{"formula": "VW3Se5Te3", "sg": "P3m1, trigonal", "xc": "DFT (LDA)", "remark": "doubtful", "V/N [A^3/atom]": 21.1}
{"formula": "Pb3GeSe4", "sg": "R-3m, rhombohedral", "xc": "DFT (r2SCAN)", "V/N [A^3/atom]": 27.6}
{"formula": "Sc3BiSeS5", "sg": "P21/m, monoclinic", "xc": "MACE-MPA-0 (machine-learned potential)", "V/N [A^3/atom]": 21.7}
{"formula": "SrSc2S3O", "sg": "Cmc21, orthorhombic", "case": "(001) plane strained biaxially by +1.5%", "xc": "DFT (r2SCAN)", "V/N [A^3/atom]": 20.0}
{"formula": "alpha-Sn", "measured": "volume 34.19 Å³/atom (diffraction)", "xc": "DFT (r2SCAN)", "V/N [A^3/atom]": 35.4}
{"formula": "Mg2ZrTiO6", "sg": "R3", "case": "+3% biaxial strain in the (11-20) plane", "xc": "rigid-ion Morse (force field)", "V/N [A^3/atom]": 11.4}
{"formula": "CH7N7O4", "sg": "Pc, monoclinic", "case": "(001) plane strained biaxially by -3%", "measured": "unstrained CH7N7O4 (Pc): volume 9.59 Å³/atom (293 K, diffraction)", "xc": "rVV10", "V/N [A^3/atom]": 8.9}
{"formula": "Al6Te2Se3S", "sg": "P3m1", "case": "-1% biaxial strain in the (0001) plane", "xc": "HSE06+D3", "V/N [A^3/atom]": 26.3}
{"formula": "UAgSb2", "sg": "P4/nmm, tetragonal", "xc": "BEEF-vdW", "V/N [A^3/atom]": 25.1}
{"formula": "Ba3Al2Ge2", "sg": "Immm, orthorhombic", "xc": "PET-MAD-S 1.6 (machine-learned potential)", "V/N [A^3/atom]": 31.9}
{"formula": "NbIr2Al3", "sg": "P4/mmm, tetragonal", "xc": "rMS-RPBEl", "V/N [A^3/atom]": 14.6}
{"formula": "Y2SSe2", "sg": "R3m, rhombohedral", "xc": "r2SCAN+rVV10", "V/N [A^3/atom]": 27.4}